Crystal	Space group	experiment	Theory	Remark	Result
Ti₃GeC₂ MAX phase	-	bulk modulus 186 GPa (300 K, ultrasonic pulse echo)	PBE0	-	K_0 195 GPa
Ba2BiFeS5	Pnma	band gap 1.28 eV (orthorhombic Pnma, powder, UV-vis-NIR absorption)	HSE06+D3	-	computed E_g^dir 2.18 eV
monoclinic rhodium silicide RhSi	P2₁/c	a = 4.588, b = 4.568, c = 5.535 Å (on the paper's own axes)	MS2	-	a-axis length 4.579 Å; unit cell dimension b 4.575 Å; unit-cell edge length c 5.520 Å; ∠(a, c) 116.22 degrees
cubic mercury chromium sulfide HgCr₂S₄	Fd3̄m	optical gap 1.4 eV (spinel, 298 K)	HSEsol	-	computed E_g^dir 0.98 eV
beryllonite (NaBePO4)	P21/c	-	r²SCAN0	-	electronic part of the relative permittivity (ε_el) 2.34
3R-CuInO₂	-	highest zone-centre phonon 678 cm⁻¹ (3-layer polytype, powder, Raman)	revPBE+D3	without LO-TO splitting	highest-frequency Γ mode without LO–TO splitting 644 1/cm
Cs2W3O9(TeO3)	P63	-	PBE+U	of the electrons alone, at long wavelengths	refractive index 2.04; optical birefringence 0.177
tetragonal chromium boride Cr₅B₃	I4/mcm	-	r²SCAN0	-	magnetic moment per atom 0.26 μB/atom
cubic ScPd intermetallic	Pm3̄m	formation enthalpy -179 kJ/mol, or -0.926 eV/atom	PBE	-	E_f -0.90 eV atom⁻¹
colquiriite-type LiSrAlF₆	-	-	B3LYP	-	E_f -3.92 eV atom⁻¹
Heusler Ni2NbGa	Fm-3m	a = 5.958 Å (Cu2MnAl type)	LAK	-	a-axis length 6.016 Å
D022 VAl₃	-	a = 3.78, c = 8.33 Å (D0_22)	BEEF-vdW	-	a-axis length 3.764 Å; unit-cell edge length c 8.298 Å
Cs2Hg6S7	P42nm	-	PBE+D3	-	E_f -0.46 eV atom⁻¹
hcp Zn	P63/mmc	bulk modulus 59.8 GPa (300 K)	PBEsol	-	K_0 86 GPa
orthorhombic cesium mercury selenide Cs₂HgSe₂	Pbam	-	revPBE+D3	-	E_f -0.84 eV atom⁻¹
perovskite YTiO₃	Pnma	-	r²SCAN+U	the highest of several in any direction; with HSE06's ε∞	wavenumber of the LO mode at the zone centre 698 1/cm
orthorhombic barium manganese fluoride BaMnF₄	Cmc2₁	ordered moment 4.8 μB (for Mn, neutron diffraction)	optB86b-vdW	-	spin contribution to the Mn magnetic moment 4.08 μB
rhombohedral thallium bismuth sulfide TlBiS₂	R3̄m	-	r2SCAN	-	E_f -0.49 eV atom⁻¹
C54 TiSi2	Fddd	bulk modulus 148.9 GPa (single crystal, Hill average of Nakamura's measured elastic constants)	PBE+D3	-	K_0 157 GPa
dolomite CaMg(CO₃)₂	R3̄	-	RPBE	-	electronic part of the relative permittivity (ε_el) 2.69
hexagonal europium indium arsenide EuIn₂As₂	P6₃/mmc	-	BLYP	-	spin contribution to the Eu magnetic moment 6.82 μB
β-brass (CuZn)	Pm3̄m	C44 82.4 GPa (experiment)	r²SCAN+D3	-	single-crystal elastic constant C33 158 GPa; single-crystal elastic constant C44 107 GPa; single-crystal elastic constant C66 107 GPa
orthorhombic perovskite NaMgF₃	-	volume 11.16 Å³/atom (75 K, diffraction)	revTPSS	-	V/N 11.5 Å3/atom
cubic Ta	Im3̄m	bulk modulus 192 GPa (bcc, Vinet fit, Ar pressure medium, high-pressure XRD)	PBE	-	K_0 196 GPa